| Compound | Space group | System | experiment | Theory | Remark | Calculated band gap E_g [eV] |
|---|---|---|---|---|---|---|
| HfNb4C5 | R-3m | +2.4% biaxial strain in the (0001) plane | - | r2SCAN+rVV10 | - | 0.0 |
| Sr2PbTiO6 | P4/mmm | - | - | TPSS | - | 0.5 |
| TaW2Ge3Si3 | I4mm | - | - | optB88-vdW | - | 0.0 |
| TaO2Br | P4/mmm | - | - | r2SCAN | - | 1.7 |
| wurtzite aluminum arsenide | - | - | AlAs (zincblende, F-43m): band gap = 2.15 eV (298 K) | r2SCAN | - | 2.1 |
| Zr10AlGaSi6 | P-31m | - | - | r2SCAN | - | 0.0 |
| MgZn4O5 | Cm | - | Zn0.8Mg0.2O (alloy, wurtzite, P63mc): optical gap = 3.75 eV (film, 300 K, nominal composition, Mg fraction 0.1725 by EDX, Tauc plot of absorption) | LDA | - | 1.2 |
| Sn2Se3Te | - | freestanding sheet | - | HSE06 | doubtful: the step to a band edge, which was taken from another method's bands, may not hold here | 0.4 |
| CdCuSb | F-43m | on the lattice of MgCuSb | - | PBEsol | - | 0.0 |
| W2MoO9 | Cmmm | - | - | HSE06@PBE | - | 1.9 |
| SnGeSi2Se8 | Pmmm | - | - | r2SCAN | - | 0.0 |
| YAgGe | P-62m | [11-20] axis strained uniaxially by -3% | - | LDA | - | 0.0 |
| ReMoS2Se2 | Pm | - | - | PBE+D3(BJ) | - | 0.0 |
| ScAl3O6 | Cm | - | - | PBE | - | 4.1 |
| InAlPSb | Pmm2 | +1% biaxial strain in the (001) plane | - | GW (G0W0@PBE) | - | 0.7 |
| Al3As2Sb | Imm2 | - | - | B3LYP | - | 2.5 |
| Sc2InAlN4 | Pmmm | - | - | GW (G0W0@PBE) | - | 1.9 |
| Cu2SnMoS6 | R3 | - | - | r2SCAN | - | 0.0 |
| delta′-dititanium nitride | - | under biaxial strain of +1.5% in the (001) plane | - | PBE | - | 0.0 |
| MgZnSe2 | R3m | - | - | GW (G0W0@PBEsol) | - | 3.0 |
| In2Al4N5Sb | P3m1 | +1% biaxial strain in the (0001) plane | - | rev-vdW-DF2 | - | 0.0 |
| WMoS2Se2 | P3m1 | -1.2% biaxial strain in the (0001) plane | WMoS2Se2 (alloy, P63/mmc): optical gap = 1.74 eV (nanostructure, UV-Vis absorbance) | GFN1-xTB (tight binding) | - | 1.2 |
| Nb2Cu | P4/mmm | constrained to the Ga2Cu lattice | - | PW91 | - | 0.0 |
| Hg11Ga4P4Cl16 | C2/m | - | - | HSE06@PBE | - | 2.9 |